First-principles data

Fe$_3$GaSi$_2$ in P6/mmm, No. 191 (face: (0 0 1)) was studied in r²SCAN, where its minimum surface energy among terminations of the (001) plane equals 1.14 J/m² and its WF of the (001) termination with the lowest surface energy equals 4.93 eV. Within r²SCAN+rVV10, ordered In$_{1.75}$Al$_{0.25}$Se$_5$ in Cm, No. 8 is found to have a net magnetic moment μ of 0.00 Bohr magnetons per atom. Sb on Cd's site in Cd8Te7Se in F-43m was studied in the study of a defect in HSE06 (with r²SCAN+rVV10's lattice and size correction), where its donor level below the CBM (HSE06) equals 0.09 eV and its deepest defect level from the nearest band edge (HSE06) equals 0.09 eV. CrVMoO$_7$ in P$\bar{1}$, No. 2 was studied in r²SCANh, where its mean atomic volume equals 13.8 Å³/atom. In the lab, CrVMoO7 (P-1) shows a volume of 13.93 Å³/atom (293 K, diffraction). Within optB86b-vdW, Ag2HgSe2 in P21/c is found to have a formation enthalpy of -0.08 eV/atom. The (210) surface of B2 IrAl in Pm-3m was studied in GGA-PBEsol, where its work function equals 4.61 eV. Within r²SCAN, the La$_2$ZnFeO$_6$(31$\bar{1}$) surface in C2/m, No. 12 is found to have a γ$_{surf}$ of 1.03 J/m². Bi4Se3S3 in Pmc21 was studied in G0W0 from r²SCAN, where its bandgap calculated with G0W0 equals 1.74 eV. Within r²SCAN, Cs$_2$NiO$_2$ in I4/mmm, No. 139 is found to have a density ρ of 4.51 g/cc, an E$_{compound}$ − E$_{competing}$ phases of -51 meV/atom and a cohesive energy of the solid of 3.64 eV/atom. The (010) surface of Ti3W13 in Amm2 was studied in r²SCAN, where its γ$_{surf}$ equals 3.22 J/m². Within r²SCAN, SrInReO6 in P-31c is found to have a modulus of rigidity (G) of 37 GPa and a modulus of elasticity in tension of 97 GPa. Ti$_{24}$CN$_{15}$ in R3, No. 146 (spin polarization neglected) was studied in r²SCAN, where its density ρ equals 5.09 g/cc, its cohesive energy of the solid equals 6.36 eV/atom and its DOS at E$_F$ equals 0.44 per eV per atom.